When Co4Pd5PtNi2 (P1) (P1 order with 25% unlike pairs) is calculated with r2SCAN+rVV10, the magnetic moment is 0.97 μ_B/atom.

In the lab, SrRuO3 (orthorhombic perovskite, Pnma) shows a saturation moment per atom of 0.28 μB. When tetragonal SrRuO3 (I4/mcm) is calculated with DFT-PBEsol, the magnetic moment is 0.32 μ_B/atom.

When rhombohedral MnAl2TiO6 (R3) (biaxially strained by +1% in the (0001) plane) is calculated with DFT-HSE06 (remark: not the ground state), the magnetic moment is 0.50 μ_B/atom.

When orthorhombic FeCo2B (Pnma) (biaxially strained by +1.2% in the (010) plane) is calculated with DFT-PBEsol, the magnetic moment is 1.12 μ_B/atom.

We ran DFT-HSE06 on CrPtF6 (P-1) (on the lattice of CuPtF6) and found that its magnetic moment is 0.25 μ_B/atom.

We ran DFT-PBEsol on tetragonal Fe5Si (P4/mmm) (remark: doubtful: it relaxed to a cell whose proportions differ from the given one's by over 8%) and found that its magnetic moment is 1.48 μ_B/atom.

When cubic Mn7Pb (Fm-3m) is calculated with LDA (VWN), the magnetic moment is 3.07 μ_B/atom.

We ran DFT-PBEsol on tetragonal MnPt4Zn (P4/mmm) (remark: not the ground state) and found that its magnetic moment is 0.66 μ_B/atom.

We ran PBEsol+SOC on cubic HfV (Pm-3m) (parallel spins) and found that its magnetic moment is 0.93 μ_B/atom.

When trigonal HfWVTe6 (P3m1) is calculated with DFT (LDA), the magnetic moment is 0.11 μ_B/atom.

We ran LDA (VWN) on cubic ReNiSn (P-43m) and found that its magnetic moment is 0.00 μ_B/atom.

Measurements on unstrained CeRu2As2 (I4/mmm) find a saturation moment per atom of 0.234 μB (powder, in a saturating field, along c, 2 K, high-field magnetisation along the easy axis). We ran DFT-r2SCAN on tetragonal CeRu2As2 (I4/mmm) ((001) in-plane biaxial strain of +2%, no out-of-plane cell relaxation) and found that its magnetic moment is 0.14 μ_B/atom.

Experiment gives unstrained BaFeO3 (cubic perovskite, Pm-3m) a saturation moment per atom of 0.7 μB (powder, in a saturating field, magnetisation). We ran DFT (LDA) on cubic perovskite BaFeO3 (uniaxial [111] strain of +1.2%) and found that its magnetic moment is 0.70 μ_B/atom.

When tetragonal Co3AgCu3 (I4mm) is calculated with DFT-r2SCAN, the magnetic moment is 0.77 μ_B/atom.

When tetragonal UNi2B2C (I4/mmm) (uniaxial [110] strain of +1.5%) is calculated with DFT-PBEsol, the magnetic moment is 0.00 μ_B/atom.

When hexagonal CsVCl3 (P63/mmc) is calculated with TASK, the magnetic moment is 0.60 μ_B/atom.

We ran DFT-PBEsol on Ti2FePd9 (P4/mmm) (+4.5% shear strain between [001] and [100]) and found that its magnetic moment is 0.37 μ_B/atom.

When PtCo3 (Pm-3m) (-1.6% biaxial strain in the (110) plane) is calculated with DFT-r2SCAN, the magnetic moment is 1.54 μ_B/atom.

We ran DFT-r2SCAN on hexagonal UGa (P-6m2) (remark: doubtful) and found that its magnetic moment is 1.03 μ_B/atom.

When trigonal MnFe2Co4Pt2 (P3m1) is calculated with rev-vdW-DF2, the magnetic moment is 1.54 μ_B/atom.

When orthorhombic C6H15Cl3CuN2O (Pna21) (P = 0.5 GPa) is calculated with B1WC, the magnetic moment is 0.04 μ_B/atom.

When tetragonal PtCoGeSi (P4mm) (using the PtTiGeSi cell parameters) is calculated with DFT-PBEsol, the magnetic moment is 0.02 μ_B/atom.

We ran DFT-HSE06 on orthorhombic Co5Cu2 (Immm) and found that its magnetic moment is 1.37 μ_B/atom.

We ran DFT-PBEsol on tetragonal Co3Sn2Pd2Ni (P-4m2) and found that its magnetic moment is 0.38 μ_B/atom.

When tetragonal CaRhFeGe2 (I-4m2) is calculated with vdW-DF-cx, the magnetic moment is 0.09 μ_B/atom.

We ran TM on tetragonal VRuCu2 (P4/mmm) and found that its magnetic moment is 0.20 μ_B/atom.

When monoclinic WTi2O6 (C2) is calculated with DFT-r2SCAN, the magnetic moment is 0.22 μ_B/atom.

When cubic CaFe3O4 (Pm-3m) (parallel spins) is calculated with HSEsol, the magnetic moment is 1.50 μ_B/atom.

We ran HISS on monoclinic RbKMoCl4Br2 (C2) and found that its magnetic moment is 0.22 μ_B/atom.

We ran DFT-r2SCAN on AlB2-type CrB2 (P6/mmm) (+2% biaxial strain in the (0001) plane, other dimensions held) and found that its magnetic moment is 0.71 μ_B/atom.

We ran LDA+SOC on tetragonal RuCoAl2 (P4/mmm) (using the FeCoAl2 cell parameters) and found that its magnetic moment is 0.00 μ_B/atom.

We ran DFT (LDA) on Sr3Fe2O4I2 (I4/mmm) and found that its magnetic moment is 0.61 μ_B/atom.